Computed values

crystal, space group, system, measured, functional, remark, result
Zn5Se2Te3, R3m, -, -, PBE, -, formation energy -0.54 eV atom⁻¹
CSi3, R3m, "(11-20) face, 6.6 Å slab", -, Tersoff (force field), -, E_surf 1.24 J/m2
BiInI2Br4, P1, "2D sheet, 2 layers thick", -, PBE0@PBE, -, E_vac − E_CBM 4.04 eV
GaSb, -, "neutral lithium interstitial (Li_i), Sb-rich limit, 32-atom supercell", -, PBEsol, doubtful, energy of formation -0.12 eV
1T-HfSe2, P-3m1, "2D sheet, 3 layers thick", -, SevenNet-l3i5+D3(BJ) (machine-learned potential), -, cleaving energy 0.44 J/m2
rhombohedral perovskite CsGeBr3, -, -, -, r2SCAN, -, mean atomic volume 36.4 Å³ per atom
MgZnO2, C2/m, "(010) surface, 6.0 Å film", "Mg0.5Zn0.5O (alloy): band gap = 4.5 eV (film, metastable solid solution)", r2SCAN, -, calculated VBM–CBM gap 1.55 eV
YTaO4, P21, -, "YTaO4 (P2/c): Young's modulus = 182 GPa (film, nanoindentation)", MACE-MPA-0 (machine-learned potential), -, G_Hill 76.64 GPa; Young's modulus (Voigt–Reuss–Hill average) 197.8 GPa
GaAlInN3, P3m1, "neutral gallium vacancy (VGa), periodic cell with 24 atoms", -, AM05, "doubtful: the moment doesn't fit the electron count, so bands are partly filled on this k-mesh", total magnetic moment per cell 1.279 μB; maximum site-projected spin moment 0.149 μB
ZnSiN2, P3m1, "(11-20) face, 4.6 Å slab", -, PBE, -, E_surf 1.24 J/m2
Si2CGe, Pmn21, "(100) surface, 9.7 Å film", -, PBEsol, -, calculated minimum direct energy gap 0.494 eV
InAlO3, P6_3/mmc, "neutral indium vacancy (VIn), 30-atom cell, chemical potentials of the pure elements", -, PBE+D3(BJ), doubtful: it includes the strain energy of another functional's geometry, energy of formation 8.76 eV